Calculations on PbSiC2 in P3m1 with PBEsol yield a lattice constant a of 3.384 Å and a lattice constant c of 16.90 Å. With r2SCAN+D3(BJ), we obtain for a P-for-Cl substitution in zirconium trichloride (ZrCl3) in P63/mcm (1 in 18) a lattice constant a of 6.325 Å, a lattice constant c of 6.156 Å, a mean distance from the doped site to its 2 nearest neighbours of 2.401 Å and a change in volume per atom of 1.766 %. Calculations on an Al-for-Hg substitution (next to 3 S and 1 Se) in Cd2Hg2S3Se in R3m (1 in 8) with PBE yield a lattice constant a of 4.256 Å, a lattice constant c of 41.54 Å, a mean distance from the doped site to its 4 nearest neighbours of 2.366 Å and a change in volume per atom of -0.758 %. With r²SCAN, we obtain for GeSi3 in P3m1 a lattice constant a of 3.866 Å and a lattice constant c of 6.391 Å. Calculations on 3R-Nb2CS2 with r2SCAN+D3(BJ) yield a lattice constant a of 3.277 Å and a lattice constant c of 25.47 Å. In experiments on Nb2CS2 (R-3m), a = 3.274, c = 25.465 Å (diffraction). Calculations on Mo2SSeTe2 in P3m1 with rev-vdW-DF2 yield a lattice constant a of 3.382 Å and a lattice constant c of 13.29 Å. Calculations on a Ti-for-Ta substitution in TaCrAlC in P-3m1 (12.5% Ti) with r²SCAN yield a lattice constant a of 2.976 Å, a lattice constant c of 13.17 Å, a mean distance from the doped site to its 3 nearest neighbours of 2.104 Å and a change in volume per atom of -0.412 %. Calculations on ZnTlGaO4 in R3m with PBE yield a lattice constant a of 3.429 Å, a lattice constant c of 26.30 Å, a density of 7.504 g/cm³, a mean distance to the nearest neighbour of 2.024 Å and a mean distance from Ga to its 5 nearest neighbours of 1.976 Å. With PBE+D3(BJ), we obtain for a Se-for-Te substitution (site 3 of 5) in Bi2Sb4Te9 in P-1 (1 in 18) a lattice constant a of 4.294 Å, a lattice constant b of 10.34 Å, a lattice constant c of 11.37 Å, a mean distance from the doped site to its 3 nearest neighbours of 2.867 Å and a change in volume per atom of -0.883 %. Calculations on a P-for-S substitution (site 2 of 4) in TiMoS4 in R3m (1 in 16) with r2SCAN+D3(BJ) yield a lattice constant a of 3.259 Å, a lattice constant c of 35.34 Å, a mean distance from the doped site to its 3 nearest neighbours of 2.405 Å and a change in volume per atom of -1.270 %. With PBE, we obtain for tetragonal strontium hafnate a lattice constant a of 5.779 Å, a lattice constant c of 8.325 Å, a density of 7.504 g/cm³, a mean distance to the nearest neighbour of 2.194 Å and a shortest distance between two atoms of 2.081 Å. Experimentally, SrHfO3 (perovskite) has a density of 7.74 g/cm³ (from unit-cell volume). Calculations on a N-for-O substitution (site 1 of 3) in Mg2Zn3O5 in C2/m (1 in 15) with PBE yield a lattice constant a of 9.669 Å, a lattice constant b of 4.277 Å, a lattice constant c of 6.854 Å, a mean distance from the doped site to its 6 nearest neighbours of 2.123 Å and a change in volume per atom of 0.172 %. With PBE, we obtain for a Co-for-Ni substitution in NiCuAl3 in P3m1 (25% Co) a lattice constant a of 4.100 Å, a lattice constant c of 4.932 Å, a mean distance from the doped site to its 11 nearest neighbours of 2.550 Å and a change in volume per atom of -0.220 %. Calculations on a Cd-for-Al substitution (site 1 of 4) in GaAl4P5 in Cm (1 in 12) with PBE yield a lattice constant a of 6.765 Å, a lattice constant b of 3.906 Å, a lattice constant c of 16.16 Å, a mean distance from the doped site to its 4 nearest neighbours of 2.538 Å and a change in volume per atom of 1.385 %. With PBE, we obtain for a Mn-for-Zn substitution in Cu5Zn2 in R-3m (12.5% Mn) a lattice constant a of 2.625 Å, a lattice constant c of 44.24 Å, a mean distance from the doped site to its 12 nearest neighbours of 2.622 Å and a change in volume per atom of -0.144 %. With r²SCAN, we obtain for a Sn-for-In substitution in chalcopyrite lithium indium telluride (1 in 8) a lattice constant a of 6.497 Å, a lattice constant c of 12.75 Å, a mean distance from the doped site to its 4 nearest neighbours of 2.930 Å and a change in volume per atom of 0.885 %. Calculations on α-TeO2 in P41212 with PBE yield a lattice constant a of 4.976 Å and a lattice constant c of 7.628 Å. Experimentally, it has a = 4.81, c = 7.613 Å (paratellurite, tetragonal). Calculations on Fe3Co2Ni in P4/mmm with PBEsol yield a lattice constant a of 2.835 Å and a lattice constant c of 8.193 Å. With PBE, we obtain for K2AgBi in Cmcm a lattice constant a of 10.79 Å, a lattice constant b of 8.476 Å and a lattice constant c of 6.477 Å. Calculations on ScCdInO4 in R3m with PBE yield a lattice constant a of 3.495 Å, a lattice constant c of 28.26 Å, a density of 5.600 g/cm³, a mean distance to the nearest neighbour of 2.137 Å and a shortest distance between two atoms of 2.019 Å. With PBEsol, we obtain for alpha-GeTe in R3m a lattice constant a of 4.163 Å, a lattice constant c of 10.41 Å, a density of 6.382 g/cm³, a mean distance to the nearest neighbour of 2.839 Å and a mean distance from Ge to its 6 nearest neighbours of 2.970 Å. Experiment gives it a = 4.16, c = 10.677 Å (powder XRD) and a density of 6.19 g/cm³ (rhombohedral). Calculations on Na6SbBi in P-6m2 with PBE yield a lattice constant a of 5.425 Å and a lattice constant c of 9.649 Å. With PBEsol, we obtain for AgCuIn2S4 in I-4 a lattice constant a of 5.613 Å, a lattice constant c of 11.29 Å, a density of 4.941 g/cm³, a mean distance to the nearest neighbour of 2.360 Å and a shortest distance between two atoms of 2.282 Å. Calculations on PdAu in R-3m with PBEsol yield a lattice constant a of 2.818 Å, a lattice constant c of 13.74 Å, a density of 15.99 g/cm³, a mean distance to the nearest neighbour of 2.809 Å and a shortest distance between two atoms of 2.809 Å.